Simulation summary

MgPbS2 [Pmmn], (010) surface, 17.1 Å film by r2SCAN+rVV10 (remark: doubtful: it includes the strain energy of another functional's geometry) → surface energy per unit area 0.29 J/m²
InBP2 [P-4m2], Ge substituting for In, 1 in 8 by DFT (PBE) → cell length a 3.582 Å, avg. dopant–NN distance (4 neighbors) 2.388 Å, relative change in volume per atom -1.333 %
tetragonal Al1 N5 Sc4 [I4/mmm], (1 1 0) slab, 8.8 Å thick by r2SCAN meta-GGA (remark: doubtful: it includes the strain energy of another functional's geometry) → surface energy per unit area 1.17 J/m²
trigonal CdTe (cadmium telluride) [P3m1], magnesium substitutional on cadmium, site fraction 1/18 by PET-OMat-S (machine-learned potential) → substitutional energy -0.84 eV
Zr3SeS5, sheet by DFT (PBE) → E_vac − E_CBM 5.41 eV
tetragonal Fe1 Ni3 Pd3 V1 [P-4m2] by PW91 → DOS near E_F (about ±0.4 eV) 1.040 states/eV per atom, spin polarisation in the vicinity of the Fermi level -18.58 %, highest spin moment of any atom 3.064 μ_B
PtNiSi2 [Pmc21], (010) surface, 5.9 Å film by DFT (PBE) → DOS near E_F (about ±0.2 eV) 0.614 states/eV per atom
WMoO6 [Pmc21] by r2SCAN+rVV10 → orientationally averaged effective hole mass (harmonic average) 1.714 m_e
AgCuAl2 [P4mm], Li substituting for Ag, 1 in 8 by DFT (PBE) (remark: doubtful: it includes the strain energy of another functional's geometry) → substitutional energy -0.61 eV
trigonal Cd5 Hg1 Te6 [P3m1], neutral tellurium vacancy (site 1 of 6), 36-atom supercell by DFT-LDA → mean outward relaxation of the nearest neighbours around the defect -0.207 Å, maximum host-atom displacement Δr_max 2.095 Å
rhombohedral perovskite BiAlO3, (11-20) slab, 10.8 Å thick by DFT (PBE) → E_vac − E_CBM 3.33 eV
monoclinic Al1 Ga1 In2 Sb4 [Cm] by DFT (PBE) → lowest zone-center optical phonon frequency (negative if imaginary) 34.53 1/cm
FeSi2 [Fm-3m], (111) surface, 6.2 Å film by DFT (PBE) → E_vac − E_F 5.07 eV [experiment: FeSi2 (Cmce): work function 4.7 eV (film, ultraviolet photoelectron spectroscopy)]
TaCrMoC3 [P3m1], B substituting for C (next to 3 Cr and 3 Mo), under +1% of biaxial strain in the (0001) plane, 1 in 12 by PET-OMat-S (machine-learned potential) → substitutional energy -0.77 eV
cubic Cd1 Cl8 Li6 [Fm-3m] by SevenNet-0+D3(BJ) (machine-learned potential) → Hill shear modulus 22.46 GPa, E_Hill 56.83 GPa, elastic tensor component C11 68.42 GPa, elastic tensor component C12 26.27 GPa, elastic tensor component C44 23.44 GPa, highest zone-center phonon frequency of the computed cell 369.2 1/cm
trigonal Ga1 In1 S1 Se1 [P3m1], antimony substitutional on sulfur (next to 3 Ga), 12.5% Sb substitution by PBE+D3(BJ) → cell length a 3.857 Å, length of lattice vector c 16.05 Å, avg. dopant–NN distance (3 neighbors) 2.605 Å, relative change in volume per atom 2.366 %